First-principles data

ScRuSi in P6̄2m, hexagonal by r2SCAN → electron phonon coupling lambda 0.35, three lowest branches share of lambda 14 %, superconducting temperature 0.14 K, superconducting temperature anisotropic 0.16 K, superconducting temperature by McMillan's formula 0.16 K, superconducting temperature by Allen and Dynes formula 0.16 K [experiment: ScRuSi (Pnma): superconducting temperature 2.35 K (with a transition spread from 2.0 to 2.9 K, from the heat capacity's jump, on a polycrystal)]
LaRh₂Sn₂ in P4/nmm, tetragonal by r2SCAN → electron phonon coupling lambda 0.54, three lowest branches share of lambda 29 %, superconducting temperature 1.0 K, superconducting temperature anisotropic 1.1 K, superconducting temperature by McMillan's formula 1.2 K, superconducting temperature by Allen and Dynes formula 1.2 K
Ir4SiP in P4/mmm by r2SCAN → electron phonon coupling lambda 0.39, three lowest branches share of lambda 30 %, superconducting temperature 0.25 K, superconducting temperature anisotropic 0.47 K, superconducting temperature by McMillan's formula 0.29 K, superconducting temperature by Allen and Dynes formula 0.30 K
SrBi₃ in Pm3̄m, cubic by r2SCAN → electron phonon coupling lambda 1.38, three lowest branches share of lambda 59 %, superconducting temperature 4.8 K, superconducting temperature anisotropic 4.9 K, superconducting temperature by McMillan's formula 4.6 K, superconducting temperature by Allen and Dynes formula 5.1 K [experiment: superconducting temperature 5.62 K (L1_2)]
La₃SnO in Pm3̄m, cubic by PBEsol + SOC → electron phonon coupling lambda 0.62, three lowest branches share of lambda 27 %, superconducting temperature 2.2 K, superconducting temperature anisotropic 2.3 K, superconducting temperature by McMillan's formula 2.4 K, superconducting temperature by Allen and Dynes formula 2.5 K
Ta5Sb4 in I4/m by PBEsol + SOC → electron phonon coupling lambda 0.28, three lowest branches share of lambda 21 %, superconducting temperature 0.00 K, superconducting temperature anisotropic 0.00 K, Sommerfeld coefficient with phonon enhancement 11 mJ/(K² mol of formula units), states of both spins at Fermi level 0.41 per eV per atom
Rh7Zn5B3 in Pmma by PBEsol → electron phonon coupling lambda 0.21, three lowest branches share of lambda 10 %, superconducting temperature 0.00 K, superconducting temperature anisotropic 0.00 K, Sommerfeld coefficient with phonon enhancement 13 mJ/(K² mol of formula units), states of both spins at Fermi level 0.30 per eV per atom
Fe₈Al in I4/mmm, tetragonal by PBEsol → electron phonon coupling lambda (carriers by spin, minority) 0.21, transport electron phonon coupling (carriers by spin, minority) 0.20
Tb₃SiBr₃ in I4₁32, cubic by r2SCAN → electron phonon coupling lambda 0.26, three lowest branches share of lambda 4 %, superconducting temperature without 4f moments 0.00 K, superconducting temperature anisotropic without 4f moments 0.00 K, Sommerfeld coefficient with phonon enhancement 6.9 mJ/(K² mol of formula units), states of both spins at Fermi level 0.33 per eV per atom
La₂IrIn₈ in P4/mmm, tetragonal by r2SCAN → electron phonon coupling lambda 0.39, three lowest branches share of lambda 17 %, superconducting temperature 0.14 K, superconducting temperature anisotropic 0.16 K, superconducting temperature by McMillan's formula 0.16 K, superconducting temperature by Allen and Dynes formula 0.16 K
CaIrSi₃ in I4mm, tetragonal by PBEsol + SOC → electron phonon coupling lambda 0.55, three lowest branches share of lambda 35 %, superconducting temperature 2.3 K, superconducting temperature anisotropic 2.4 K, superconducting temperature by McMillan's formula 2.7 K, superconducting temperature by Allen and Dynes formula 2.7 K [experiment: electron–phonon coupling constant 0.56 (noncentrosymmetric tetragonal, CeIrSi3 structure type, single crystal, by McMillan's formula, specific heat with McMillan inversion), superconducting temperature 3.6 K (from the specific heat's onset, on a multiphase polycrystal)]
SrNi₂Si in Pmmn, orthorhombic by r2SCAN → electron phonon coupling lambda 0.16, three lowest branches share of lambda 14 %, superconducting temperature 0.00 K, superconducting temperature anisotropic 0.00 K, Sommerfeld coefficient with phonon enhancement 3.7 mJ/(K² mol of formula units), states of both spins at Fermi level 0.33 per eV per atom
CsGa₇ in R3̄m, rhombohedral by r2SCAN → electron phonon coupling lambda 0.59, three lowest branches share of lambda 26 %, superconducting temperature 1.5 K, superconducting temperature anisotropic 1.7 K, superconducting temperature by McMillan's formula 1.7 K, superconducting temperature by Allen and Dynes formula 1.8 K
Nb2GaC MAX phase in P63/mmc by r2SCAN → electron phonon coupling lambda 0.43, three lowest branches share of lambda 19 %, superconducting temperature 0.71 K, superconducting temperature anisotropic 0.84 K, superconducting temperature by McMillan's formula 0.83 K, superconducting temperature by Allen and Dynes formula 0.84 K
ZnIn₅S₈ in F4̄3m, cubic by r2SCAN → electron phonon coupling lambda 0.53, three lowest branches share of lambda 25 %, superconducting temperature 1.2 K, superconducting temperature anisotropic 1.3 K, superconducting temperature by McMillan's formula 1.5 K, superconducting temperature by Allen and Dynes formula 1.6 K
ScNi₄Sn in F4̄3m, cubic by r2SCAN → electron phonon coupling lambda 0.38, three lowest branches share of lambda 42 %, superconducting temperature 0.18 K, superconducting temperature anisotropic 0.28 K, superconducting temperature by McMillan's formula 0.21 K, superconducting temperature by Allen and Dynes formula 0.21 K
ScAg₃ in Pmmn, orthorhombic by r2SCAN → electron phonon coupling lambda 0.21, three lowest branches share of lambda 22 %, superconducting temperature 0.00 K, superconducting temperature anisotropic 0.00 K, Sommerfeld coefficient with phonon enhancement 5.0 mJ/(K² mol of formula units), states of both spins at Fermi level 0.44 per eV per atom
HfZr₂C₃ in P3̄m1, trigonal by PBEsol + SOC → electron phonon coupling lambda 0.16, three lowest branches share of lambda 16 %, superconducting temperature 0.00 K, superconducting temperature anisotropic 0.00 K, Sommerfeld coefficient with phonon enhancement 2.0 mJ/(K² mol of formula units), states of both spins at Fermi level 0.12 per eV per atom
Ba4PtGa3 in Pmm2 by r2SCAN → electron phonon coupling lambda 1.10, three lowest branches share of lambda 26 %, superconducting temperature 5.1 K, superconducting temperature anisotropic 5.2 K, superconducting temperature by McMillan's formula 5.1 K, superconducting temperature by Allen and Dynes formula 5.5 K
NbSn₂ in Fddd, orthorhombic by r2SCAN → electron phonon coupling lambda 1.37, three lowest branches share of lambda 67 %, superconducting temperature 6.5 K, superconducting temperature anisotropic 7.1 K, superconducting temperature by McMillan's formula 6.5 K, superconducting temperature by Allen and Dynes formula 7.2 K [experiment: superconducting temperature 2.6 K]
α-PdBi2 in C2/m by PBEsol + SOC → electron phonon coupling lambda 0.51, three lowest branches share of lambda 31 %, superconducting temperature 0.61 K, superconducting temperature anisotropic 0.62 K, superconducting temperature by McMillan's formula 0.69 K, superconducting temperature by Allen and Dynes formula 0.71 K [experiment: electron–phonon coupling constant 0.54 (alpha, monoclinic centrosymmetric, single crystal, by McMillan's formula, heat capacity with McMillan analysis), superconducting temperature 1.7 K (α)]
Y₂RhIrAl in Imm2, orthorhombic by r2SCAN → electron phonon coupling lambda 0.52, three lowest branches share of lambda 30 %, superconducting temperature 1.2 K, superconducting temperature anisotropic 1.7 K, superconducting temperature by McMillan's formula 1.4 K, superconducting temperature by Allen and Dynes formula 1.4 K
L10 AgAu in P4/mmm, tetragonal by PBEsol + SOC → electron phonon coupling lambda 0.16, three lowest branches share of lambda 66 %, superconducting temperature 0.00 K, superconducting temperature anisotropic 0.00 K, Sommerfeld coefficient with phonon enhancement 1.5 mJ/(K² mol of formula units), states of both spins at Fermi level 0.28 per eV per atom
Ti₄AuInN₂ in P6̄m2, hexagonal by r2SCAN → electron phonon coupling lambda 0.38, three lowest branches share of lambda 22 %, superconducting temperature 0.27 K, superconducting temperature anisotropic 0.32 K, superconducting temperature by McMillan's formula 0.34 K, superconducting temperature by Allen and Dynes formula 0.35 K